Simulation summary

DFT (PBEsol) run on B3 HfN, (001) plane strained biaxially by +2.4%, remaining dimensions unchanged finished: mean distance to the closest neighbouring atom = 2.141 Å, shortest Hf–X distance (X in the first shell) = 2.141 Å, maximum first-shell Hf–neighbour separation r_max = 2.141 Å
DFT (PBE) run on Li₂SrGeS₄ [I-42m, No. 121], (001)-plane biaxial strain: +0.8% finished: effective mass of electrons = 0.43 m_0
r2SCAN meta-GGA run on ordered Hf₀.₂Zr₀.₈N [R-3m, No. 166] (remark: doubtful: it includes the strain energy of another functional's geometry) finished: formation energy from the elements = -1.99 eV atom⁻¹
B3LYP run on LaNbO4 [P-4m2] finished: computed E_g = 3.12 eV; vs measured: LaNbO4 (monoclinic fergusonite, C2/c): band gap 4.35 eV (powder, UV-vis diffuse reflectance)